Simulation summary

Within r2SCAN+D3, Cs2 P2 Se6 Sn1 (P2_1/c) is found to have a heat of formation of -0.72 eV atom⁻¹.
Within HSE06, CsCl-type RuAl is found to have a heat of formation of -0.82 eV atom⁻¹. Measurements on it find a formation enthalpy of -120 kJ/mol, or -0.64 eV/atom.
Within r2SCAN0, tetragonal Na3PS4 (P-421c) is found to have a heat of formation of -1.10 eV atom⁻¹.
cubic Laves phase LuFe2 was studied in PET-OMat (a learned potential that was trained on PBE), at its own relaxed structure and not DFT's, where its heat of formation equals -0.17 eV atom⁻¹.
Within optB88-vdW, YbPO4 (I41/amd) is found to have a heat of formation of -2.92 eV atom⁻¹. Experiment gives YbPO4 (I41/amd) a formation enthalpy of -1937 kJ/mol (powder, 298 K, oxide-melt drop solution calorimetry).
tetragonal Nb5Ge3 was studied in MS2, where its heat of formation equals -0.59 eV atom⁻¹.
Within r2SCAN, spinel MnCr2S4 is found to have a heat of formation of -1.11 eV atom⁻¹.
L12 YPd3 (Pm-3m) was studied in PET-OMATPES (a learned potential that was trained on r2SCAN), at its own relaxed structure and not DFT's, where its heat of formation equals -0.89 eV atom⁻¹. In experiments on it, the formation enthalpy is -316 kJ/mol (direct synthesis calorimetry).
Within r2SCAN+rVV10, Fe5 O12 Y3 (Ia-3d) is found to have a heat of formation of -2.59 eV atom⁻¹. Measurements on it find a formation enthalpy of -2.58 eV/atom (cubic garnet, powder, 298 K, oxide melt drop solution calorimetry).
Within r2SCAN+rVV10, Heusler Ni2VGa is found to have a heat of formation of -0.31 eV atom⁻¹.
F1 Hg1 (I4/mmm) was studied in rVV10, where its heat of formation equals -1.27 eV atom⁻¹. In the lab, F1 Hg1 (I4/mmm) shows a formation enthalpy of -485 kJ/mol for Hg2F2.
Within LAK, Cs3Bi2Br9 (P-3m1) is found to have a heat of formation of -1.40 eV atom⁻¹.